compound & symmetry & case & functional & remark & result & lab value \\
\hline
RhGeO$_{4}$ & No. 65 & - & r²SCAN & - & V/N 9.9 Å³ per atom & - \\
ZnPd$_{2}$Zr & No. 194 & - & GGA-PBEsol & - & minimum optical phonon frequency ω$_{min}$ at the Γ point (imaginary modes negative) 69.95 cm⁻¹; e-ph resistivity at 300 K (I ∥ ab) 22.11 μΩ·cm; c-axis ρ$_{e}$-ph at 300 K 21.55 μΩ·cm; EPC constant λ 0.370; electronic mean free path ℓ at 300 K 6.332 nm & - \\
ZrSrSi$_{2}$O$_{7}$ & No. 63 & - & GGA-PBEsol & - & ε$_{s}$ 10.8 & - \\
Zn$_{4}$Cu$_{2}$Au$_{4}$ZrHf & No. 12 & - & MS1 & doubtful: it includes the strain energy of another functional's geometry & formation energy -0.36 eV per atom & - \\
Pb$_{2}$NaKBr$_{6}$ & No. 146 & - & B3PW91 & - & computed bandgap 3.88 eV & - \\
AgRb$_{5}$O$_{2}$Te & No. 123 & - & AM05 & - & V/N 34.3 Å³ per atom & - \\
NbTaHfC$_{3}$ & No. 44 & - & GGA-PBEsol & without LO-TO splitting & highest-frequency Γ mode without LO–TO splitting 649 cm⁻¹ & - \\
W$_{2}$TiZrN$_{2}$ & No. 38 & - & HSE & - & computed bandgap 0.00 eV & - \\
copper indium sulfide & No. 160 & - & r²SCAN & - & formation energy -0.59 eV per atom & CuInS2 (I-42d): formation enthalpy -222 kJ/mol (give or take 0.034, from 902 to 1,110 K, by Knudsen-cell mass spectrometry) \\
SnPtZn & No. 216 & in the unit cell of MgPtSn & r2SCAN+SOC & - & electronic density of states near the Fermi level (within about 0.2 eV) 0.396 states/eV per atom; mean carrier speed at the Fermi energy 10.34 10⁵ m/s & - \\
Ga$_{2}$InZr & No. 119 & - & HISS & without LO-TO splitting & highest-frequency Γ mode without LO–TO splitting 231 cm⁻¹ & - \\
Al$_{4}$P$_{3}$As & No. 115 & (001) in-plane biaxial strain of +2%, no out-of-plane cell relaxation & MACE-MPA-0 (machine-learned potential) & - & minimum optical phonon frequency ω$_{min}$ at the Γ point (imaginary modes negative) 106.7 cm⁻¹ & - \\